DFT results

1. 1T-HfSe2, +1% [0001] uniaxial strain: DFT (LDA) calculated band-gap energy 0.37 eV; vs measured: unstrained HfSe2 (1T octahedral layered, P-3m1): band gap = 1.13 eV
2. Ta5W (space group Cmmm): r2SCAN-L mean atomic volume 17.8 Å³ per atom
3. half-Heusler GeHfPt, +2.4% [001] uniaxial strain: DFT-HSE06 (remark: without LO-TO splitting) highest phonon wavenumber at q = 0 (without LO–TO splitting) 187 cm⁻¹
4. tetragonal Al4Ga3Sr2Zn (space group P-4m2): DFT-PBEsol electrical resistivity at 300 K 22.7 μΩ cm
5. In6NP4As (space group P3m1), at 1 GPa: DFT-r2SCAN relative change in volume ΔV/V_0 -1.365 %
6. rhombohedral ordered SnS0.25Se0.25Te0.5 (space group R3m), +3.6% biaxial strain parallel to (11-20): optB88-vdW mean atomic volume 32.9 Å³ per atom
7. trigonal BaO2Zn (space group P3_121): DFT-PBEsol mean atomic volume 16.5 Å³ per atom; vs measured: volume = 17.00 Å³/atom (diffraction)
8. tetragonal SnTi2 (space group I4/mmm): PBEsol+DMFT calculated band-gap energy 0.00 eV
9. VZrTa2Ge2 (space group I4mm): r2SCAN-L mean atomic volume 17.6 Å³ per atom
10. In2GaAlP4 (space group I-4): r2SCAN+D4 maximum phonon frequency at Γ (simulation cell) 437.1 cm⁻¹, enthalpy of mixing ΔH_mix from the I-42m end members In3AlP4 and Ga3AlP4 4.235 meV per atom
11. cubic CaCdCu4 (space group F-43m): MACE-MPA-0 (machine-learned potential) softest optical mode frequency at q = 0 (negative if unstable) 83.67 cm⁻¹
12. CuIn2 (space group Fm-3m): DFT-HSE06 calculated band-gap energy 0.00 eV